chalcopyrite NaPN2 (I-42d), +4.5% biaxial strain in the (001) plane
functional: PET-OMAD-S (machine-learned potential)
cell volume per atom: 11.3 Å³/atom
measured: unstrained NaPN2 (I-42d): volume 10.78 Å³/atom (diffraction)

L12 ScGa3 (Pm-3m)
functional: DFT (PBE)
cell volume per atom: 17.5 Å³/atom
measured: volume 17.17 Å³/atom (diffraction)

rock-salt CNb (No. 225), 2 GPa
functional: DFT (PBEsol)
cell volume per atom: 10.9 Å³/atom
measured: CNb (Fm-3m) at ambient pressure: volume 11.16 Å³/atom (diffraction)

SiGe (P-6m2), -2.4% biaxial strain in the (10-10) plane
functional: GFN1-xTB (tight binding)
cell volume per atom: 22.5 Å³/atom

fcc Li, (110) in-plane biaxial strain of +3.6%
functional: DFT (PBEsol)
cell volume per atom: 21.1 Å³/atom
measured: unstrained Li (Fm-3m): volume 21.35 Å³/atom (diffraction)

alpha-Ta, (001) in-plane biaxial strain of -0.75%
functional: optB88-vdW
cell volume per atom: 18.1 Å³/atom
measured: unstrained Ta (Im-3m): volume 18.01 Å³/atom (diffraction)

InN2Sc (No. 123)
functional: DFT (PBE)
cell volume per atom: 12.2 Å³/atom

SnSi3 (P3m1)
functional: PET-MAD-S 1.6 (machine-learned potential)
cell volume per atom: 23.6 Å³/atom

body-centered cubic Pb
functional: DFT (PBEsol)
cell volume per atom: 29.8 Å³/atom
measured: Pb (Fm-3m): volume 30.33 Å³/atom (diffraction)

tetragonal BaO2, (001) in-plane biaxial strain of -2.4%
functional: r2SCAN meta-GGA
cell volume per atom: 16.0 Å³/atom
measured: unstrained BaO2 (I4/mmm): volume 16.52 Å³/atom (diffraction)

TaNbC2 (P4/mmm)
functional: r2SCAN meta-GGA
cell volume per atom: 11.2 Å³/atom

IrO2 (P42/mnm), -1.2% biaxial strain in the (001) plane
functional: DFT (PBE)
cell volume per atom: 10.6 Å³/atom
measured: unstrained IrO2 (P42/mnm): volume 10.68 Å³/atom (diffraction)

Ba2IP (No. 166)
functional: DFT (PBEsol)
cell volume per atom: 38.7 Å³/atom

rock-salt SnTe
functional: DFT (PBE)
cell volume per atom: 32.7 Å³/atom
measured: volume 31.45 Å³/atom (diffraction)

HfMoC (R3m)
functional: PET-OMAD-S (machine-learned potential)
cell volume per atom: 13.9 Å³/atom

B11 TiAg (P4/nmm), +3% biaxial strain in the (001) plane
functional: PBE+rVV10L
cell volume per atom: 17.6 Å³/atom
measured: unstrained TiAg (P4/mmm): volume 17.17 Å³/atom (diffraction)